crystal; space group; system; functional; remark; volume [Å³ per atom]; lab value
CdZnMg₄S₆; C2; -; r²SCAN; -; 17.8; -
Rb; Im-3m; -; PBEsol+D3; -; 83.1; volume = 88.23 Å³/atom (77 K, diffraction)
Fe₃B; Pnma; ε_[001] = +1.5%, uniaxial; HSE; doubtful; 10.4; -
GaAl₂In₃N₅As; Cm; ε_[010] = -0.5%, uniaxial; r²SCAN; -; 14.7; -
IrTa; Cmcm; -; HSE; -; 16.4; IrTa (Pmma): volume = 15.47 Å³/atom (diffraction)
Ta2Mo3; I4/mmm; -; HSEsol; -; 16.0; -
In₅TlCu₂P₄S₄; I4̄2m; -; r²SCAN; -; 23.6; -
SnIn₂Rh₂; P3̄m1; -; r²SCAN; -; 19.1; -
Ga₂MgSiAs₄; Ama2; -; HSE; -; 23.2; -
Ta₂SC; P6₃/mmc; -; GGA-PBEsol; -; 13.3; -
CO₂; P4₂/mnm; initial structure: P41212; rVV10; doubtful: two programs disagree under rVV10; 14.0; CO2 (Pa-3): volume = 14.82 Å³/atom (150 K, diffraction)
C₇H₃F₂Sb; P2₁/m; -; r2SCAN+D3(BJ); -; 13.1; -
Ag9Al5Ga; R3; -; PET-OMAD-S (machine-learned potential); -; 17.6; -
SnSr₂H₈; C2/m; +1% biaxial strain parallel to (001); PET-OMAD-S (machine-learned potential); -; 14.4; -
Fe₄ULiSb₄; Cmmm; -; PET-OMat-S (machine-learned potential); -; 19.8; -
C₆H₁₆Cu₂N₂O₁₂; P1̄; pressure: 0.5 GPa; MACE-MPA-0+D3(BJ) (machine-learned potential); -; 9.4; C6H16Cu2N2O12 (P-1) at ambient pressure: volume = 9.22 Å³/atom (293 K, diffraction)
Al₈Fe₄Hf; I4/mmm; pressure: 5 GPa; PET-OMat-S (machine-learned potential); -; 13.5; -
AlCu₃Ti; Cmcm; -; HSE; -; 13.2; -
CdMgS₂; P4/mmm; -; GGA-PBEsol; -; 18.7; -
SnZnCl₆; R3̄; +1.5% biaxial strain parallel to (0001); GGA-PBEsol; -; 23.1; -
D023 MnPd3; I4/mmm; -; GGA-PBEsol; -; 14.4; volume = 14.83 Å³/atom (diffraction)
CTe₂; Pnma; -; rVV10; -; 33.6; -
C4H9PO4Se; Pc; at 2 GPa; r2SCAN+rVV10; -; 9.8; -
AuMo₂; I4/mmm; pressure: 5 GPa; PET-OMAD-S (machine-learned potential); -; 15.4; -
TiUCsTe₅; Pmma; +0.8% biaxial strain parallel to (001); GGA-PBEsol; -; 32.3; -
Cu₂YLaCa₂Se₆; Pm; -; r²SCAN; -; 25.1; -
Sr₃SiS; Pm3̄m; -; MS2; -; 34.7; -
PbSnBeMgAs₄; C2; ordered C2 structure; MACE-MPA-0 (machine-learned potential); -; 26.0; -
Sn₈GePb₇; P4̄; pressure: 0.5 GPa; MACE-MPA-0 (machine-learned potential); -; 37.3; -
Ag₂Te₂Se; C2/m; -1.5% biaxial strain parallel to (001); r²SCAN; -; 26.0; -
Bi₂Si₂O₇; Fd3̄m; -; GGA-PBEsol; -; 11.0; -
HfTi₂CrC₂N₂; Cm; 42% unlike-species pairs, Cm ordering; PET-OMat-S (machine-learned potential); -; 10.2; -